First-principles data

- Ba<sub>2</sub>Ca<sub>2</sub>P<sub>2</sub>O (No. 139): HSE06 theoretical E<sub>g</sub> (direct) 1.14 eV, theoretical SOC-corrected band gap 1.09 eV
- LaBiOSe<sub>2</sub> (No. 129): HSE06 theoretical E<sub>g</sub> (direct) 1.02 eV, theoretical SOC-corrected band gap 0.44 eV
- Ba<sub>2</sub>CrNbO<sub>6</sub> (No. 194): HSE06 theoretical E<sub>g</sub> (direct) 3.23 eV
- MgTe (F-43m): HSE06 theoretical E<sub>g</sub> (direct) 3.27 eV, theoretical SOC-corrected band gap 2.99 eV, theoretical density 3.73 g/cm³, ΔE vs. competing phases -505 meV per atom; vs measured: band gap = 3.5 eV (quoted in the Experimental column of Table 1); MgTe (β, wurtzite, P63mc): density = 3.81 g/cm³
- K<sub>2</sub>Ta<sub>4</sub>O<sub>11</sub> (No. 167): HSE06 theoretical E<sub>g</sub> (direct) 5.05 eV, theoretical SOC-corrected band gap 4.76 eV
- Mg<sub>2</sub>GaSbN<sub>4</sub> (No. 7): HSE06 theoretical E<sub>g</sub> (direct) 2.94 eV, theoretical density 4.79 g/cm³, ΔE vs. competing phases 15 meV per atom
- ordered Cd<sub>0.5</sub>Zn<sub>0.5</sub>Se (No. 115): HSE06 theoretical E<sub>g</sub> (direct) 1.84 eV; vs measured: Cd0.5Zn0.5Se (alloy, F-43m): band gap = 2.1 eV (experimental value quoted from Adachi's 2009 compilation)
- ordered Sn<sub>0.5</sub>Ge<sub>0.5</sub>O<sub>2</sub> (No. 109): HSE06 theoretical E<sub>g</sub> (direct) 3.06 eV, theoretical SOC-corrected band gap 3.06 eV
- norsethite barium magnesium carbonate (No. 167): HSE06 theoretical E<sub>g</sub> (direct) 6.24 eV, theoretical SOC-corrected band gap 6.24 eV
- Zn<sub>2</sub>AlO<sub>2</sub>N (No. 186): HSE06 theoretical E<sub>g</sub> (direct) 3.22 eV, theoretical density 5.00 g/cm³, ΔE vs. competing phases 60 meV per atom
- CaGe<sub>4</sub>O<sub>9</sub> (No. 150): HSE06 theoretical E<sub>g</sub> (direct) 5.19 eV, theoretical SOC-corrected band gap 5.13 eV, theoretical density 4.57 g/cm³, ΔE vs. competing phases 49 meV per atom; vs measured: CaGe4O9 (hexagonal): density = 4.61 g/cm³
- LuRhO<sub>3</sub> (No. 62): HSE06 theoretical E<sub>g</sub> (direct) 2.79 eV; vs measured: band gap = 2.2 eV
- LaBr2F (Pnma): HSE06 theoretical E<sub>g</sub> (direct) 4.86 eV, theoretical SOC-corrected band gap 4.72 eV
- CuC<sub>2</sub>H<sub>4</sub>SI (No. 2): HSE06 theoretical E<sub>g</sub> (direct) 3.88 eV
- ordered In<sub>0.25</sub>Al<sub>0.75</sub>Te (No. 186): HSE06 theoretical E<sub>g</sub> (direct) 2.00 eV
- CaAl<sub>4</sub>S<sub>7</sub> (No. 31): HSE06 theoretical E<sub>g</sub> (direct) 4.53 eV
- double perovskite NaLaMgTeO<sub>6</sub>: HSE06+D3 theoretical E<sub>g</sub> (direct) 5.15 eV, theoretical SOC-corrected band gap 5.13 eV, theoretical density 5.82 g/cm³, ΔE vs. competing phases -21 meV per atom
- Cu<sub>2</sub>CdSnTe<sub>3</sub>Se (No. 8): HSE06 theoretical E<sub>g</sub> (direct) 0.65 eV
- Sr<sub>2</sub>YNbO<sub>6</sub> (strontium yttrium niobate) (No. 14): HSE06 theoretical E<sub>g</sub> (direct) 4.97 eV, theoretical SOC-corrected band gap 4.94 eV, theoretical density 5.38 g/cm³, ΔE vs. competing phases -17 meV per atom; vs measured: band gap = 3.9 eV (powder, diffuse reflectance)
- K<sub>2</sub>ZnGe<sub>2</sub>O<sub>6</sub> (No. 20): HSE06 theoretical E<sub>g</sub> (direct) 4.80 eV, theoretical SOC-corrected band gap 4.80 eV
- HoAgSe<sub>2</sub> (No. 19): HSE06 (remark: 4f levels left out) theoretical E<sub>g</sub> (direct) 1.95 eV, theoretical SOC-corrected band gap 1.93 eV
- Y<sub>2</sub>Si<sub>3</sub>O<sub>3</sub>N<sub>4</sub> (No. 4): HSE06 theoretical E<sub>g</sub> (direct) 5.12 eV
- HfSn<sub>3</sub>O<sub>8</sub> (No. 3): HSE06 theoretical E<sub>g</sub> (direct) 4.16 eV, theoretical SOC-corrected band gap 4.10 eV
- Cu<sub>2</sub>HgGeTe<sub>2</sub>Se<sub>2</sub> (No. 5): HSEsol theoretical E<sub>g</sub> (direct) 0.45 eV, theoretical density 6.74 g/cm³, ΔE vs. competing phases 14 meV per atom
- antifluorite beryllium carbide: HSE06 theoretical E<sub>g</sub> (direct) 5.14 eV
- NaAsS<sub>2</sub> (No. 14): HSE06 theoretical E<sub>g</sub> (direct) 1.93 eV, theoretical SOC-corrected band gap 1.93 eV; vs measured: band gap = 2.23 eV
- Ba<sub>2</sub>RuO<sub>3</sub> (No. 71): HSE06 theoretical E<sub>g</sub> (direct) 1.69 eV
- LaAsO<sub>4</sub> (lanthanum arsenate) (No. 88): HSE06 theoretical E<sub>g</sub> (direct) 6.28 eV
- ordered CdTe<sub>0.75</sub>S<sub>0.25</sub> (No. 25): HSE06 theoretical E<sub>g</sub> (direct) 1.35 eV, theoretical SOC-corrected band gap 1.14 eV
- Nd<sub>2</sub>Mo<sub>4</sub>O<sub>15</sub> (No. 2): HSE06 (remark: 4f levels left out) theoretical E<sub>g</sub> (direct) 4.01 eV, theoretical SOC-corrected band gap 3.97 eV
- In<sub>2</sub>S<sub>3</sub> (indium sulfide) (No. 169): HSE06 theoretical E<sub>g</sub> (direct) 2.80 eV, theoretical SOC-corrected band gap 2.77 eV, theoretical density 4.01 g/cm³, ΔE vs. competing phases 5 meV per atom; vs measured: In2S3 (I41/amd): density = 4.63 g/cm³; In2S3 (β, I41/amd): smallest direct gap = 2.03 eV (300 K, optical), band gap = 2.1 eV (indirect)
- CaLa<sub>2</sub>S<sub>2</sub>F<sub>4</sub> (No. 139): HSE06 theoretical E<sub>g</sub> (direct) 2.66 eV